Q: What does r2SCAN+rVV10 give for SnSi2S6 (No. 15)?
A: The calculated electronic band gap is 2.01 eV.

Q: What does r2SCAN+rVV10, from the Fermi surface give for YTlSn (Cmcm)?
A: The direction-averaged plasma frequency is 4.85 eV.

Q: What does Boltzmann equation in the hybrid HSE06 give for La2SnSe (No. 141) (remark: without scattering by electrons; metallic, and in good metals electrons carry most of the heat; the lattice part leaves out scattering by electrons, so may be too high)?
A: The ratio of largest to smallest principal lattice thermal conductivity at room temperature from the phonon Boltzmann equation at the HSE06 level is 1.30, the lattice contribution to the thermal conductivity at room temperature, minimized over direction (Boltzmann equation, HSE06 hybrid functional) is 8.17 W/m-K, the average κL at room temperature (HSE06, BTE) is 9.82 W/m-K and the average lattice thermal conductivity at room temperature for a grain size of 20 nm (HSE06) is 3.41 W/m-K.

Q: What does vdW-DF-cx give for GeAs2Se4 (R-3m)?
A: The volume per atom is 22.2 Å^3/atom.

Task: estimate the Boltzmann equation in r2SCAN+rVV10, with Cd's mass set to 24 result for CdIn4P4S (No. 160) (temperature: 300, grain: 20, mass of: Cd, mass: 24.0).
Answer: direction-averaged κL (20 nm grains, 300 K, r²SCAN phonon BTE, one element's mass changed) 3.56 W/m-K

Q: What does r2SCAN give for a (010)-oriented surface of Hf2TiN (No. 71)?
A: The WF is 3.41 eV.

Q: What does r2SCAN give for La3HfPd12 (No. 229)?
A: The rigidity modulus is 54 GPa and the E-modulus is 142 GPa.

Task: estimate the r2SCAN result for the (100) surface of Cd2ZnSe2S (Cmc21).
Answer: ionization potential 6.10 eV

Task: estimate the r2SCAN+rVV10 result for ScBe3As3 (No. 148).
Answer: rigidity modulus 60 GPa and E-modulus 144 GPa

Q: What does AMSET without the carriers' screening of phonons (r2SCAN's bands fitted to HSE06's, with spin-orbit coupling) give for Ag2InGaS4 (No. 82)?
A: The μn at 900 K from AMSET is 60 cm²/(V s), the (S²σ)_max (n-type, T = 900 K, AMSET) is 5.0 μW/(cm K²), the AMSET-predicted Seebeck coefficient α at 900 K for 10¹⁹ cm⁻³ electron doping is -230 μV/K, the maximum n-type thermoelectric figure of merit at 900 K for an assumed κL is 0.35, the electron drift mobility along the second-best axis at T = 900 K from AMSET is 58 cm²/(V s) and the polar optical phonon scattering rate of electrons in the pure crystal at 900 K is 122.6 per ps.

Q: What does phonons at Γ and the response to a field (r2SCAN) give for CsLa2CuSe4 (No. 63)?
A: The total (electronic + ionic) dielectric constant passed to AMSET is 13.5 and the effective POP energy is 22 meV.

Task: estimate the HSE06 result for BaGe4O9 (No. 150).
Answer: magnetic moment per atom 0.00 μB per atom

In experiments on ZnP2O6 (amorphous), the density is 2.88 g/cm³ (melt-quenched glass).
Q: What does r2SCAN give for alpha-ZnP2O6 (C2/c)?
A: The ρ is 3.63 g/cc, the formation energy ΔEcp relative to the most competing phases is -35 meV/atom and the cohesive energy per atom is 5.03 eV per atom.

Task: estimate the PBEsol, with independent particles result for BaAg2As2 (I4/mmm) (gap: HSE06, wavelength: 193, period: 100, width: 30, height: 150).
Answer: n_film(193 nm) 1.42 and imaginary part of the film's refractive index at 193 nm 1.80

Measurements on NaSi2N3 (Cmc21) find a volume of 10.59 Å³/atom (293 K, diffraction).
Task: estimate the r2SCAN+rVV10 result for NaSi2N3 (No. 36).
Answer: volume per atom 10.5 Å^3/atom

Task: estimate the r2SCAN result for Ba6Pt2Zn (P-31m).
Answer: bulk modulus B0 18 GPa